Calculated properties

ScSBr (space group Cmcm) was studied in an independent-particle absorption spectrum (r²SCAN, shifted to HSE06's gap), where its birefringence Δn at 589 nm equals 0.210, its refractive index at a wavelength of 589 nm equals 2.26 and its calculated optical absorption edge minus bandgap equals 0.17 eV.

orthorhombic SnBrCl (space group Pnma, No. 62) was studied in an independent-particle absorption spectrum (r²SCAN+rVV10, shifted to HSE06's gap), where its birefringence Δn at 589 nm equals 0.112, its refractive index at a wavelength of 589 nm equals 2.47 and its calculated optical absorption edge minus bandgap equals 0.36 eV.

Within an independent-particle absorption spectrum (r²SCAN+rVV10, shifted to HSE06's gap), orthorhombic KCaTaS₄ (potassium calcium tantalum sulfide) (space group Pnma, No. 62) is found to have a birefringence Δn at 589 nm of 0.131, a refractive index at a wavelength of 589 nm of 2.15 and a calculated optical absorption edge minus bandgap of 0.00 eV.

Within an independent-particle absorption spectrum (r²SCAN+rVV10, shifted to HSE06's gap), orthorhombic Na₂Te₃ (sodium telluride) (space group Immm, No. 71) is found to have a birefringence Δn at 589 nm of 1.215, a refractive index at a wavelength of 589 nm of 4.89 and a calculated optical absorption edge minus bandgap of 1.06 eV.

monoclinic ThTiBr₄Cl₄ (space group C2, No. 5) was studied in an independent-particle absorption spectrum (r²SCAN+rVV10, shifted to HSE06's gap), where its birefringence Δn at 589 nm equals 0.085, its refractive index at a wavelength of 589 nm equals 2.08 and its calculated optical absorption edge minus bandgap equals 0.11 eV.

orthorhombic GeS (space group Pnma, No. 62) was studied in an independent-particle absorption spectrum (r²SCAN+rVV10, shifted to HSE06's gap), where its birefringence Δn at 589 nm equals 0.202, its refractive index at a wavelength of 589 nm equals 3.74 and its calculated optical absorption edge minus bandgap equals 0.68 eV. In the lab, it shows a refractive index of 3.5 (single crystal, 298 K, zero-frequency limit, electronic part only).

Within an independent-particle absorption spectrum (r²SCAN+rVV10, shifted to HSE06's gap), AlSeF (space group P-6m2) is found to have a birefringence Δn at 589 nm of 0.383, a refractive index at a wavelength of 589 nm of 2.05 and a calculated optical absorption edge minus bandgap of 2.52 eV.

tetragonal SnF₃ (tin fluoride) (space group I4/mmm, No. 139) was studied in an independent-particle absorption spectrum (r²SCAN, shifted to HSE06's gap), where its birefringence Δn at 589 nm equals 0.218, its refractive index at a wavelength of 589 nm equals 1.72 and its calculated optical absorption edge minus bandgap equals 2.17 eV.

Within an independent-particle absorption spectrum (r²SCAN, shifted to HSE06's gap), wolframite-type MgMoO4 (space group P2/c) is found to have a birefringence Δn at 589 nm of 0.183, a refractive index at a wavelength of 589 nm of 2.32 and a calculated optical absorption edge minus bandgap of 0.02 eV. Experimentally, MgMoO4 (C2/m) has a refractive index of 1.82 (powder, at 589 nm, least principal value, grain immersion in white light).

delafossite CuAlO₂ (space group R-3m, No. 166) was studied in an independent-particle absorption spectrum (r²SCAN, shifted to HSE06's gap), where its birefringence Δn at 589 nm equals 0.367, its refractive index at a wavelength of 589 nm equals 2.24 and its calculated optical absorption edge minus bandgap equals 0.49 eV.

Within an independent-particle absorption spectrum (r²SCAN+rVV10, shifted to HSE06's gap), tetragonal GaSbO₄ (space group I4₁md, No. 109) is found to have a birefringence Δn at 589 nm of 0.084, a refractive index at a wavelength of 589 nm of 1.97 and a calculated optical absorption edge minus bandgap of 0.67 eV.

GaTeCl (space group Pnnm) was studied in an independent-particle absorption spectrum (r²SCAN+rVV10, shifted to HSE06's gap), where its birefringence Δn at 589 nm equals 0.381, its refractive index at a wavelength of 589 nm equals 2.60 and its calculated optical absorption edge minus bandgap equals 0.15 eV.

Within an independent-particle absorption spectrum (r²SCAN, shifted to HSE06's gap), orthorhombic Sr₅Hg₇Ti₁₂O₃₆ (strontium mercury titanium oxide) (space group Immm, No. 71) is found to have a birefringence Δn at 589 nm of 0.038, a refractive index at a wavelength of 589 nm of 2.59 and a calculated optical absorption edge minus bandgap of 0.14 eV.

Within an independent-particle absorption spectrum (r²SCAN+rVV10, shifted to HSE06's gap), triclinic SiP₂OF₂ (space group P-1, No. 2) is found to have a birefringence Δn at 589 nm of 0.527, a refractive index at a wavelength of 589 nm of 2.46 and a calculated optical absorption edge minus bandgap of 0.10 eV.

Within an independent-particle absorption spectrum (r²SCAN+rVV10, shifted to HSE06's gap), monoclinic SeBr₂Cl₂ (space group P2/c, No. 13) is found to have a birefringence Δn at 589 nm of 0.647, a refractive index at a wavelength of 589 nm of 2.75 and a calculated optical absorption edge minus bandgap of 0.06 eV.

Within an independent-particle absorption spectrum (r²SCAN, shifted to HSE06's gap), TiSnOF4 (space group P4) is found to have a birefringence Δn at 589 nm of 0.225, a refractive index at a wavelength of 589 nm of 1.80 and a calculated optical absorption edge minus bandgap of 0.22 eV.